{"formula": "PbGe9", "sg": "Cm", "xc": "OFR2", "density of states within about 0.2 eV of the Fermi energy [states/eV per atom]": 0.047}
{"formula": "MgZr2Zn", "sg": "P4mm", "xc": "hybrid DFT (HSE06)", "enthalpy of formation [eV per atom]": -0.11}
{"formula": "trigonal titanium tungsten chromium carbide (TiWCrC₃)", "sg": "P3m1, no. 156", "xc": "DFT-PBEsol", "lowest zone-center optical phonon frequency (negative if imaginary) [cm⁻¹]": 106.5}
{"formula": "rhombohedral beryllium cadmium zinc selenide (Be₂CdZn₂Se₅)", "sg": "R3m, no. 160", "xc": "DFT-PBEsol", "enthalpy of formation [eV per atom]": -0.63}
{"formula": "cubic Zr-Ag-Zn compound ZrAgZn₂", "sg": "F-43m, no. 216", "xc": "MACE-MPA-0 (machine-learned potential)", "remark": "without LO-TO splitting", "highest-frequency Γ mode without LO–TO splitting [cm⁻¹]": 180}
{"formula": "triclinic C₂ClNO", "sg": "P-1, no. 2", "case": "at 1.5 gigapascals", "xc": "HSE06+D3(BJ)", "calculated E_g (direct) [eV]": 4.832}
{"formula": "tetragonal Cr-Cu-Pd compound CrCu₂Pd", "sg": "P4/mmm, no. 123", "case": "at the lattice parameters of CrPt₂Pd", "xc": "DFT-PBEsol", "magnetic moment per atom [μB/atom]": 1.04}
{"formula": "SrO2", "sg": "Immm", "expt.": "SrO2 (I4/mmm): volume = 13.76 Å³/atom (diffraction)", "xc": "MACE-MPA-0 (machine-learned potential)", "atomic volume [Å3/atom]": 15.7}
{"formula": "cubic KAgNaIrH₆", "sg": "F-43m, no. 216", "xc": "r²SCAN+D3(BJ)", "enthalpy of formation [eV per atom]": -0.23}
{"formula": "hexagonal barium rhodium boride (BaRh₃B₂)", "sg": "P6/mmm, no. 191", "case": "-1% (0001) biaxial strain", "xc": "r²SCAN+SOC", "density of states within about 0.2 eV of the Fermi energy [states/eV per atom]": 0.312, "E(ε) − E(0) [meV atom⁻¹]": 3.558, "mean in-plane stress σ_∥ (positive = tensile) [GPa]": -4.084}
{"formula": "tetragonal Ag₂CdSiSe₄", "sg": "I-42m, no. 121", "case": "ε_[001] = +1%, uniaxial", "xc": "SevenNet-l3i5+D3(BJ) (machine-learned potential)", "atomic volume [Å3/atom]": 25.4}
{"formula": "Cd7S2Se2Te3", "sg": "C2/m", "xc": "DFT-PBEsol", "remark": "without LO-TO splitting", "highest-frequency Γ mode without LO–TO splitting [cm⁻¹]": 211}
{"formula": "triclinic lithium tantalum niobium oxide (Li₂TaNb₅O₁₆)", "sg": "P1, no. 1", "xc": "DFT (r2SCAN)", "D_calc [g/cm3]": 5.515, "average nearest-neighbor distance [angstrom]": 1.900, "lattice parameter a [angstrom]": 5.026, "cell parameter along the b axis [angstrom]": 7.453, "lattice parameter c [angstrom]": 7.510, "average distance from Ta to its 6 nearest neighbors [angstrom]": 2.009}
{"formula": "tetragonal ordered Hf₀.₅Ti₀.₅Sn", "sg": "P4/mmm, no. 123", "xc": "optB88-vdW", "lowest zone-center optical phonon frequency (negative if imaginary) [cm⁻¹]": 79.66}
{"formula": "SrCaNI", "sg": "P63mc", "xc": "DFT-PBEsol", "electron effective mass [m_0]": 0.64}
{"formula": "hexagonal HfZrCSb", "sg": "P-6m2, no. 187", "xc": "DFT (r2SCAN)", "phonon-limited in-plane resistivity ρ_ab at room temperature [micro-ohm cm]": 21.90, "phonon-limited resistivity along the c axis at room temperature [micro-ohm cm]": 46.38, "EPC constant λ": 0.549, "electronic MFP λ_e (T = 300 K) [nm]": 5.433}
{"formula": "tetragonal cesium gold carbide (CsAuC₂)", "sg": "P4/mmm, no. 123", "xc": "rev-vdW-DF2", "calculated band gap E_g [eV]": 1.82}
{"formula": "trigonal Al-Au-Cu compound AlAu₂Cu₉", "sg": "P-3m1, no. 164", "xc": "DFT (r2SCAN)", "enthalpy of formation [eV per atom]": -0.07}
{"formula": "monoclinic Sn₂GeSTe₂", "sg": "Cm, no. 8", "xc": "DFT-PBEsol", "atomic volume [Å3/atom]": 26.9}
{"formula": "orthorhombic InAl₃P₂SbAs", "sg": "Amm2, no. 38", "xc": "MS0", "enthalpy of formation [eV per atom]": -0.44}
{"formula": "CaCoPH", "sg": "R-3m", "xc": "SOGGA11", "atomic volume [Å3/atom]": 15.1}
{"formula": "rhombohedral KYSeTe", "sg": "R3m, no. 160", "xc": "BLYP", "calculated band gap E_g [eV]": 1.49}
{"formula": "tetragonal Mg-Sr-Al compound MgSr₂Al₇", "sg": "P-4m2, no. 115", "xc": "DFT (r2SCAN)", "phonon-limited in-plane resistivity ρ_ab at room temperature [micro-ohm cm]": 12.07, "phonon-limited resistivity along the c axis at room temperature [micro-ohm cm]": 85.77, "EPC constant λ": 0.206, "electronic MFP λ_e (T = 300 K) [nm]": 18.80}
{"formula": "tetragonal Rh-Ir-Al compound RhIr₂Al₃", "sg": "P4/mmm, no. 123", "xc": "DFT (r2SCAN)", "calculated band gap E_g [eV]": 0.00}
{"formula": "tetragonal CdSiN₂", "sg": "I-42d, no. 122", "case": "+2.4% (001) biaxial strain", "xc": "hybrid DFT (HSE06)", "remark": "without LO-TO splitting", "highest-frequency Γ mode without LO–TO splitting [cm⁻¹]": 916}
{"formula": "A15 Cr₃Ge", "case": "-3% (111) biaxial strain", "xc": "DFT-PBEsol", "density of states within about 0.2 eV of the Fermi energy [states/eV per atom]": 0.721, "E(ε) − E(0) [meV atom⁻¹]": 32.84, "mean in-plane stress σ_∥ (positive = tensile) [GPa]": -15.86}
{"formula": "GeSb4STe6", "sg": "P-3m1", "xc": "DFT (r2SCAN)", "electron effective mass [m_0]": 0.12}
{"formula": "orthorhombic Sc-Pd compound Sc₃Pd", "sg": "Immm, no. 71", "xc": "PET-OMat-S (machine-learned potential)", "atomic volume [Å3/atom]": 21.2}
{"formula": "tetragonal Co-Ru-Au compound CoRuAu₂", "sg": "I-4m2, no. 119", "case": "at the lattice parameters of RuRhAu₂", "xc": "LDA (VWN)", "magnetic moment per atom [μB/atom]": 0.77}
{"formula": "L12 PtCo₃", "xc": "WC", "C12 [GPa]": 205.2, "C44 [GPa]": 173.6, "maximum local spin moment [Bohr magnetons]": 1.720, "ν_VRH": 0.296, "polycrystalline longitudinal elastic wave velocity v_l [km/s]": 5.559, "v_t (polycrystal) [km/s]": 2.993}
{"formula": "monoclinic Ti₄CO", "sg": "P2/m, no. 10", "xc": "MACE-MPA-0 (machine-learned potential)", "remark": "without LO-TO splitting", "highest-frequency Γ mode without LO–TO splitting [cm⁻¹]": 551}
{"formula": "Cs2ZrBr5Cl", "sg": "Cm", "xc": "PET-OMAD-S (machine-learned potential)", "enthalpy of formation [eV per atom]": -1.84}